First-principles data

compound; symmetry; system; theory; volume per atom [Å³/atom]; experiment
hexagonal titanium digermanide; No. 180; -; DFT-LDA; 15.1; TiGe2 (Fddd): volume 15.97 Å³/atom (diffraction)
Heusler YAu2In; No. 225; -; HSE06 hybrid DFT; 21.0; volume 20.47 Å³/atom (diffraction)
trigonal Bi3 Ga3 In1 P1; No. 156; -; r²SCAN+SOC; 30.6; -
cubic Al1 Hf1 Ir1 Mg1; No. 216; -; PET-OMat-S (machine-learned potential); 16.6; -
monoclinic N3 W2 Zr1; No. 8; -; GGA-PBEsol; 10.6; -
tetragonal F8 Li5 Lu1; No. 119; -; r²SCAN+SOC; 9.7; -
rhombohedral ordered LiHgP0.5Sb0.5; No. 160; -; TM; 21.4; -
trigonal ordered Ba0.5Ca0.5AuAg; No. 164; P = 8 GPa; GGA-PBEsol; 21.9; -
Ti5HfN6; P-3m1; -; SevenNet-l3i5 (machine-learned potential); 10.0; -
rhombohedral As2 In5 N2 P1; No. 160; -; r²SCAN-L; 22.6; -
orthorhombic dicalcium cuprate; No. 71; +1.5% uniaxial strain parallel to [001]; r2SCAN meta-GGA; 12.5; unstrained Ca2CuO3 (Immm): volume 12.56 Å³/atom (diffraction)
Ta3Si4; I4/mmm; -; HSE06 hybrid DFT; 15.1; -
orthorhombic Ca1 O8 Te1 Zr2; No. 65; -; r²SCAN+rVV10; 12.7; -
orthorhombic Ge1 Li3 Rh6 Si2; No. 71; -; GGA-PBEsol; 12.0; -
trigonal Bi2 Li3 Tb1; No. 164; -; PET-OMat-S (machine-learned potential); 23.0; volume 22.48 Å³/atom (200 K, diffraction)
trigonal ordered Mg0.25Zn0.75Se0.5Te0.5; No. 156; under biaxial strain of -2.4% in the (0001) plane; HSE06 hybrid DFT; 26.2; -
triclinic In2 Mg1 Se6 Zn2; No. 1; under biaxial strain of +2% in the (100) plane; GGA-PBEsol; 26.4; -
tetragonal Ag1 Cu1 S4 Ti1 Zn1; No. 82; -; r2SCAN meta-GGA; 20.2; -
L12 Pd3Sn; No. 221; under biaxial strain of +0.75% in the (111) plane; SG4; 15.8; unstrained Pd3Sn (Pm-3m): volume 15.71 Å³/atom (diffraction)
Fe2SnGe; Fm-3m; -; GGA-PBEsol; 13.2; -
PtF2Br2; Cmmm; -; DFT-LDA; 16.9; -
tetragonal La2 Se1 Sn1; No. 123; -; HSE06 hybrid DFT; 32.0; -
orthorhombic B2 Rh1 Ru2 Sc1; No. 65; -; PET-OMat-S (machine-learned potential); 12.7; -
Ba2CaSeO6; Fm-3m; -; DFT-LDA; 13.2; -